Simulation summary

dibarium nitride (space group #166)
functional: r²SCAN+D3(BJ)
c-axis lattice parameter: 22.69 Å
density: 4.615 g/cm³
average nearest-neighbor distance ⟨d_NN⟩: 2.740 Å
experiment: a = 4.029, c = 22.425 Å (293 K)

cubic boron monoarsenide (space group #216), shear strain of +1.12% between the [110] and [001] directions
functional: r2SCAN
theoretical E_g: 1.33 eV
experiment: unstrained BAs (zincblende, F-43m): band gap 1.83 eV (single crystal, UV-Vis transmission)

ZrSnO₄ (space group #65), -3% (010) biaxial strain, out-of-plane dimension fixed
functional: HSE06
theoretical direct band gap: 4.387 eV

ScBi₂FeO₆ (space group #146)
functional: r2SCAN
largest atomic spin magnetic moment: 4.090 μB

Ag₂SeTe (space group #166)
functional: PET-OMat-S (machine-learned potential)
elastic constant C44: 30.81 GPa
isotropic Poisson ratio (VRH): 0.377
polycrystalline longitudinal elastic wave velocity v_l: 3.383 km s⁻¹
shear sound speed (polycrystalline): 1.501 km s⁻¹
elastic Debye temperature θ_D: 177.5 K

BaPbHf₂O₆ (space group #123), (001) in-plane biaxial strain of -1.6%
functional: r2SCAN
cell parameter a: 5.781 Å
c-axis lattice parameter: 4.193 Å
density: 9.450 g/cm³
average nearest-neighbor distance ⟨d_NN⟩: 2.224 Å
shortest Ba–neighbor distance in the first coordination shell: 2.890 Å
largest Ba–ligand distance in the first coordination shell: 2.928 Å

Ti3WSi4 (space group Pm)
functional: r2SCAN
E_f: -0.59 eV per atom

HgZn₇Te₈ (space group #6), (010) in-plane biaxial strain of +3%
functional: Stillinger-Weber (force field)
strain energy per atom: 12.94 meV atom⁻¹
average in-plane stress (tensile positive): 2.368 GPa

Ca₄Fe₂O₇ (space group #64)
functional: PBE+U
cell parameter a: 12.79 Å
unit-cell parameter b: 5.293 Å
c-axis lattice parameter: 9.970 Å

TiRu₂Al (space group #123), +3% strain applied along the [001] axis
functional: PBEsol
lowest ω_opt(Γ) (< 0 if imaginary): 154.8 cm-1

SnGeO2 (space group Cm)
functional: RPBE
remark: doubtful: it includes the strain energy of another functional's geometry
E_f: -0.92 eV per atom

C14 TiMn₂, (0001) in-plane biaxial strain of -1.2%
functional: PBEsol
density of states N(E) averaged over approximately E_F ± 0.4 eV: 1.316 states/eV per atom
largest atomic spin magnetic moment: 0.005 μB

Mg2Zn3O5 (space group R3m), -2% uniaxial strain along [0001]
functional: rigid-ion Morse (force field)
mean atomic volume: 11.7 Å^3/atom

Pb2Si3C3Sn2 (space group R3m)
functional: MACE-MPA-0 (machine-learned potential)
remark: without LO-TO splitting
top zone-centre optical mode: 751 cm-1

CdMg₂SeTe₂ (space group #156)
functional: B3LYP
theoretical direct band gap: 2.384 eV

KLaZr2O6 (space group Pmm2)
functional: SevenNet-0 (machine-learned potential)
VRH shear modulus G: 58.30 GPa
polycrystalline Young's modulus (Hill): 151.7 GPa
isotropic Poisson ratio (VRH): 0.301
polycrystalline longitudinal elastic wave velocity v_l: 6.317 km s⁻¹
shear sound speed (polycrystalline): 3.373 km s⁻¹
elastic Debye temperature θ_D: 457.0 K